| Formula | Symmetry | System | Method | Atomic volume [Å^3/atom] | expt. |
|---|---|---|---|---|---|
| indium monophosphide (InP) | - | -1% (110) biaxial strain | Vashishta (force field) | 25.0 | unstrained InP (F-43m): volume = 25.41 Å³/atom (diffraction) |
| MgHg3S4 | P3m1, No. 156 | - | MACE-MPA-0 (machine-learned potential) | 26.1 | - |
| SrMgZnAl | F-43m, No. 216 | P = 1.5 GPa | mBEEF | 22.9 | - |
| MgZrAuAg | F-43m, No. 216 | - | WC | 18.4 | - |
| Ti3Ir2Pt | P4/mmm, No. 123 | +2.4% (001) biaxial strain | AM05 | 15.0 | - |
| AsOF | Pna21, No. 33 | +3% strain applied along the [001] axis | HSE06+D3(BJ) | 17.3 | - |
| MgCdZn2O4 | I-4m2, No. 119 | +1% (001) biaxial strain | MACE-MPA-0 (machine-learned potential) | 11.1 | - |
| B5P2AsBi2 | C2, No. 5 | P = 5 GPa | DFT-LDA | 14.0 | - |
| Ti6InBi | Pm-3 | - | DFT (PBEsol) | 17.7 | - |
| L12 TiIr3 | Pm-3m, No. 221 | - | DFT-LDA | 13.8 | volume = 14.21 Å³/atom (diffraction) |
| LiH2PO3S | Cm | - | r2SCAN meta-GGA | 11.7 | - |
| In2GaAlAsP3 | Cm, No. 8 | - | r2SCAN meta-GGA | 23.5 | - |